Compound & Space group & System & experimental value & Functional & Remark & Result \\
\hline
IrPtCuAl & F$\bar{4}$3m & - & - & MACE-MPA-0 (machine-learned potential) & - & softest optical mode frequency at q = 0 (negative if unstable) 131.7 1/cm \\
TiW & P2$_1$/m & - & - & LAK & - & density of electronic states g(E) within roughly 0.2 eV on either side of the Fermi level 1.084 states/eV per atom; average Fermi velocity 3.301 10⁵ m/s \\
CuHg$_2$AlTe$_4$ & I$\bar{4}$2m & - & - & HSE06 hybrid DFT & - & formation energy per atom -0.39 eV per atom \\
inverse perovskite Sc$_3$AlC & - & - & - & WC & - & density of electronic states g(E) within roughly 0.2 eV on either side of the Fermi level 0.228 states/eV per atom \\
MgY$_3$C & Pm$\bar{3}$m & +3% axial strain along [110] at fixed cross-section & - & r2SCAN meta-GGA & - & calculated band-gap energy 0.00 eV \\
AlB2-type ScB$_2$ & - & - & - & HSE06 hybrid DFT & - & density of electronic states g(E) within roughly 0.4 eV on either side of the Fermi level 0.214 states/eV per atom \\
Ti$_5$Rh$_3$ & P4/mmm & - & - & DFT-LDA & - & calculated band-gap energy 0.00 eV \\
MoP$_2$ & C2/m & under an applied pressure of 3 GPa & - & r2SCAN meta-GGA & - & softest optical mode frequency at q = 0 (negative if unstable) 189.8 1/cm \\
rhombohedral As$_2$Te$_3$ & - & - & As2Te3 (monoclinic, C2/m): band gap 1.0 eV (0 K) & HSE06+D3(BJ) & - & calculated lowest direct bandgap 0.254 eV \\
Pb$_2$CdSnTe$_4$ & R3m & uniaxial strain ∥ [0001]: +1% & - & DFT (PBEsol) & without LO-TO splitting & highest optical phonon frequency at Γ 129 1/cm \\
Mn$_2$BiS & R$\bar{3}$m & - & - & HSE06 hybrid DFT & - & calculated band-gap energy 0.00 eV \\
Zr2S2SeTe & P3m1 & - & - & DFT-LDA & without LO-TO splitting & highest optical phonon frequency at Γ 324 1/cm \\
ordered LiCaP$_{0.5}$As$_{0.5}$ & P$\bar{6}$m2 & - & - & r2SCAN meta-GGA & - & average volume per atom 20.0 Å³/atom \\
cubic Laves phase TaCr$_2$ & - & +2.25% (111) biaxial strain & - & GAM & without LO-TO splitting & highest optical phonon frequency at Γ 415 1/cm \\
PbMgSnS3 & Imm2 & - & - & mBEEF & - & formation energy per atom -0.76 eV per atom \\
AgBiSCl2 & Cmcm & - & - & r2SCANh & - & calculated lowest direct bandgap 1.918 eV \\
Li6AsP & P-6m2 & - & - & HSE06 hybrid DFT & - & calculated band-gap energy 1.22 eV \\
CsBaHgSb & F$\bar{4}$3m & - & - & DFT-LDA & - & average volume per atom 35.9 Å³/atom \\
AgAl$_7$ & C2/m & - & - & HSE06 hybrid DFT & - & calculated band-gap energy 0.00 eV \\
Mg2Y2HgAu3 & I4mm & - & - & HSE06 hybrid DFT & - & average volume per atom 21.2 Å³/atom \\
Rb$_3$AgTe & P6$_3$/m & - & - & revTPSS & doubtful & density of electronic states g(E) within roughly 0.2 eV on either side of the Fermi level 0.439 states/eV per atom \\
FeB-type HfSi & Pnma & under an applied pressure of 5 GPa & HfSi (Pnma) at ambient pressure: volume 16.97 Å³/atom (diffraction) & r2SCAN meta-GGA & - & average volume per atom 16.4 Å³/atom \\
SrGaP & P3m1 & - & - & DFT (PBEsol) & - & softest optical mode frequency at q = 0 (negative if unstable) 127.5 1/cm \\
ordered Ba$_{0.5}$Sr$_{0.5}$SeO$_3$ & R$\bar{3}$ & - & - & SevenNet-0+D3(BJ) (machine-learned potential) & without LO-TO splitting & highest optical phonon frequency at Γ 782 1/cm \\